GaAg$_3$ [#221] by HSE12 => volume 17.3 Å³ per atom
RhMn$_3$ [#221] by PET-OMat-S (machine-learned potential) => volume 12.8 Å³ per atom
In$_4$GaPd [#123] by DFT (PBEsol) => volume 22.7 Å³ per atom
CdBeO$_2$ [#122], at 12 GPa by CHGNet 0.3.0 (machine-learned potential) => volume 9.8 Å³ per atom
Heusler MnCo$_2$Sb [#225] by DFT (PBEsol) => volume 13.0 Å³ per atom
ZnCdRb$_2$P$_2$ [#187] by HSE06 hybrid DFT => volume 28.7 Å³ per atom
LiO$_8$ [#8] by DFT-LDA => volume 9.4 Å³ per atom
PtHf [#129] by HSE06 hybrid DFT => volume 18.9 Å³ per atom [experiment: PtHf (Pm-3m): volume 16.85 Å³/atom (diffraction)]
RuSi [P21/c] by HSE12s => volume 12.6 Å³ per atom
BeCsP [#129] by SCAN+rVV10 => volume 23.4 Å³ per atom
Ga$_5$N$_2$P$_3$ [#160] by r2SCAN meta-GGA => volume 16.5 Å³ per atom
SiSn [#24] by GFN1-xTB (tight binding) (remark: doubtful: it relaxed to a cell whose proportions differ from the given one's by over 8%) => volume 25.3 Å³ per atom
Al$_6$ZrTi$_2$ [#191] by PET-OMat-S (machine-learned potential) => volume 16.9 Å³ per atom
Cd4ZnSeTe4 [I-4m2] by Stillinger-Weber (force field) => volume 31.5 Å³ per atom
SnK$_2$Br$_4$ [#12] by DFT (PBEsol) => volume 34.3 Å³ per atom
Nb$_2$TaTi [#225] by DFT (PBEsol) => volume 17.2 Å³ per atom
zinc-blende beryllium selenide by DFT-LDA => volume 16.5 Å³ per atom
HgZnSi2Bi4 [I-4] by DFT (PBEsol) => volume 31.7 Å³ per atom
Al$_2$Au$_2$SeS$_3$ [#5] by HSE06 hybrid DFT => volume 21.7 Å³ per atom
TiPbTeO$_6$ [#149] by SevenNet-0 (machine-learned potential) => volume 14.6 Å³ per atom
ZnMg$_3$Te$_4$ [#8] by r2SCAN meta-GGA => volume 32.5 Å³ per atom
PtSeBr2 [P21/m] by rev-vdW-DF2 => volume 25.6 Å³ per atom
Sc$_2$BaO$_2$ [#139] by MACE-MPA-0 (machine-learned potential) => volume 25.1 Å³ per atom
Sn$_2$Au$_2$CaSr [#164] by HSE06 hybrid DFT => volume 25.6 Å³ per atom
Zr$_3$N$_2$ [#166] by DFT-LDA => volume 14.0 Å³ per atom
SnPS$_3$ [#148], -2% uniaxial strain along [11-20] by rVV10 => volume 24.6 Å³ per atom [experiment: unstrained SnPS3 (P21/c): volume 22.66 Å³/atom (diffraction)]
Cu$_2$MgCa$_3$ [#123], +1% biaxial strain in the (100) plane by DFT (PBEsol) => volume 24.5 Å³ per atom
CoN [F-43m], -1.5% uniaxial strain along [110] by DFT-LDA => volume 9.0 Å³ per atom
Ca4H7F [P-43m] by DFT (PBEsol) => volume 13.0 Å³ per atom
SnLiCsBr$_4$Cl$_2$ [#5] by HSE06 hybrid DFT => volume 36.6 Å³ per atom
Ga$_2$Fe$_4$VTa [#139] by DFT (PBEsol) => volume 11.9 Å³ per atom
copper aluminum diselenide (CuAlSe$_2$) [#84], +1.5% biaxial strain in the (001) plane by MACE-MPA-0 (machine-learned potential) => volume 27.8 Å³ per atom [experiment: unstrained CuAlSe2 (I-42d): volume 21.54 Å³/atom (diffraction)]